DFT results

Within LC-ωPBE, zircon (ZrSiO4) (+1.5% (110) biaxial strain) is found to have a calculated minimum direct energy gap of 12.57 eV. Al2GaInP4 (P-42m) was studied in HSE06, where its calculated minimum direct energy gap equals 2.342 eV. Within HSE06, Ga3In4P3As4 (R3m) (+1.5% strain applied along the [0001] axis) is found to have a calculated minimum direct energy gap of 0.591 eV, a strain energy of 2.138 meV/atom and a uniaxial tensile stress (negative in compression) of 1.834 GPa. Within DD-r2SCANH, La4Si3GeO14 (Pm) (lattice fixed to that of Y4Si3GeO14) is found to have a calculated minimum direct energy gap of 7.883 eV. KCdSbCl6 (P312) (-2% biaxial strain in the (0001) plane) was studied in HISS+SOC, where its calculated minimum direct energy gap equals 4.400 eV, its strain energy equals 2.794 meV/atom and its avg. in-plane stress (+ = tension) equals -0.705 GPa. Experiment gives BiSBr (Pnma) a smallest direct gap of 2.03 eV (film, photothermal deflection spectroscopy). bismuth sulfobromide (P3m1) was studied in RS-DDH+SOC, where its calculated minimum direct energy gap equals 1.716 eV. Within HSE06, AlInSc2N4 (P4mm) (+1.5% (001) biaxial strain) is found to have a calculated minimum direct energy gap of 1.487 eV, a strain energy of 5.188 meV/atom and an avg. in-plane stress (+ = tension) of 5.115 GPa. BaAl2ZrO6 (P-3m1) was studied in B1WC, where its calculated minimum direct energy gap equals 3.904 eV. In2Sb2S3Se3 (R3m) (+2% biaxial strain in the (0001) plane, other dimensions held) was studied in DSH, where its calculated minimum direct energy gap equals 1.518 eV. In the lab, AgGaS2 (I-42d) shows a band gap of 2.62 eV (298 K). Within HSE06, silver gallium sulfide (Cc) is found to have a calculated minimum direct energy gap of 2.275 eV. indium tantalate (C2/m) (lattice fixed to that of InVO4) was studied in mBEEF, where its calculated minimum direct energy gap equals 4.663 eV. Zn6S4SeTe (P3m1) was studied in LC-ωPBE, where its calculated minimum direct energy gap equals 5.893 eV. Experimentally, Ca2SnO4 (Pbam) at ambient pressure has a band gap of 5.05 eV. Within HSE06, calcium orthostannate (Pbam) (external pressure of 3 GPa) is found to have a calculated minimum direct energy gap of 4.733 eV. Within DD-RSH-CAM, ZnSrC2O6 (R-3) is found to have a calculated minimum direct energy gap of 9.422 eV. As measured, unstrained MgSiO3 (enstatite, Pbca) has a band gap of 8.8 eV (300 K, normal-incidence specular reflectance). Within M06, ilmenite-type magnesium metasilicate (+1.5% strain applied along the [1-100] axis) is found to have a calculated minimum direct energy gap of 9.116 eV. Measurements on Ga0.2In0.8N (alloy, P63mc) find a band gap of 0.98 eV (film, 10 K, photoluminescence). In4GaN5 (Imm2) was studied in mBEEF (remark: doubtful: the gap is so narrow that the bands may be crossed or inverted), where its calculated minimum direct energy gap equals 0.108 eV. In2CdSiN4 (I-42m) was studied in HSE06, where its calculated minimum direct energy gap equals 2.009 eV. Within HSE06, Li3LaAs2 (P-3m1) is found to have a calculated minimum direct energy gap of 1.363 eV. Within r²SCAN, half-Heusler PtTiGe (F-43m) (+0.75% strain applied along the [110] axis) is found to have a calculated minimum direct energy gap of 1.954 eV. AlGaIn2O6 (P-6m2) (+2.4% (0001) biaxial strain) was studied in PBEsol, where its calculated minimum direct energy gap equals 1.942 eV. Sr2ThAg2S5 (C2/m) was studied in PBEsol, where its calculated minimum direct energy gap equals 1.363 eV. AgZnF3 (Pm-3m) was studied in DD-RSH-CAM, where its calculated minimum direct energy gap equals 7.659 eV. ZrSnSe4 (I-4) was studied in LDA, where its calculated minimum direct energy gap equals 1.024 eV. GaKGeS4 (I-4) (lattice fixed to that of KGaSnS4) was studied in vdW-DF2, where its calculated minimum direct energy gap equals 2.022 eV. Within B1WC, antimony phosphate (Cmcm) is found to have a calculated minimum direct energy gap of 5.114 eV. MgCd2HgTe4 (Pm) (at 6 GPa) was studied in HSE06, where its calculated minimum direct energy gap equals 1.597 eV. Within r2SCAN+rVV10, AlPbAgTe3 (Cm) is found to have a calculated minimum direct energy gap of 1.189 eV. Within HISS, Al8CdCaO14 (C2) (-0.75% strain applied along the [010] axis) is found to have a calculated minimum direct energy gap of 6.238 eV. Within LDA, Zn3MgS2Se2 (Pm) is found to have a calculated minimum direct energy gap of 1.533 eV. In experiments on AlGa2N3 (alloy, P63mc), the band gap is 4.09 eV (film, photoluminescence peak). Within DD-RSH-CAM, AlGa2N3 (I-4m2) is found to have a calculated minimum direct energy gap of 4.316 eV. Al5In2Sb4As3 (R3m) (external pressure of 3 GPa) was studied in HSE06, where its calculated minimum direct energy gap equals 1.254 eV. ZnCsAs (P-6m2) (lattice fixed to that of CsZnP) was studied in HSE06, where its calculated minimum direct energy gap equals 1.293 eV.